Formula	Space group	System	Functional	Remark	Result	observed
Ni2GeO4	Fd-3m	-	r2SCAN+U+rVV10	-	net spin moment 0.0 μB/atom	-
Ca₂Pd₂Ga	C2/c, #15	-	r2SCAN meta-GGA	-	bulk modulus 68 GPa	-
Cu₃AsSe₂S₂	Pmn2₁, #31	-	r2SCAN meta-GGA	-	theoretical density 5.14 g/cc; energy above the lowest-energy combination of other phases 37 meV/atom; atomization energy per atom 3.41 eV per atom	-
KAuS₂	P4/mbm, #127	-	r2SCAN+rVV10	-	theoretical density 5.19 g/cc; energy above the lowest-energy combination of other phases -31 meV/atom; atomization energy per atom 3.39 eV per atom	-
Sr₃Ge₂O₇	I4/mmm, #139	-	r2SCAN+rVV10	-	bulk modulus 158 GPa	-
Cu2MgGeSe4	I-42m	-	r2SCAN with the gap of HSE06, with independent particles	-	maximum refractive index over all polarization directions at a wavelength of 1550 nm 3.04	-
La₄CO₃	Cmmm, #65	-	r2SCAN meta-GGA	-	E_form -2.4 eV per atom	-
ScHf₂Sn	Cmcm, #63	-	r2SCAN meta-GGA	-	average volume per atom 23 Å³ per atom	-
cubic Rb3Bi	Fm-3m	-	r2SCAN+rVV10	-	bulk modulus 13 GPa	-
CuCdVO₄	Cmcm, #63	-	r2SCAN+U+rVV10	-	bulk modulus 124 GPa	-
Zn₂SiO₄-III	-	-	r2SCAN meta-GGA	-	shear modulus μ 38 GPa; Young modulus 100 GPa	-
Ti5Ge2C3	R-3m	-	phonons alone in PBEsol, at 300 K	-	electron MFP at 300 K 12.1 nm	-
Li₆Au₃Tl	P2₁/m, #11	wavelength: 1240, thickness: 10	r2SCAN, from the optical spectrum	-	ωp,intra 3.71 eV	-
Ca₂MnS₃	Pnma, #62	-	r2SCAN+rVV10	-	shear modulus μ 28 GPa; Young modulus 72 GPa	-
Nowotny–Juza LiZnP	-	-	HSEsol	without LO-TO splitting	highest Γ-point phonon frequency 380 cm^-1	highest zone-centre phonon 363 cm⁻¹ (Raman scattering)
tetragonal HfO₂	-	-	G0W0@r2SCAN	-	Nv*K* (holes, G_0W_0) 6.2; minimum directional hole effective mass (G₀W₀) 1.61 m_0; one-shot GW effective mass of holes in the heaviest direction 1.92 m_0; assured hole complexity factor (G0W0) 3.2; assured hole density-of-states effective mass (G0W0) 2.94 m_0	-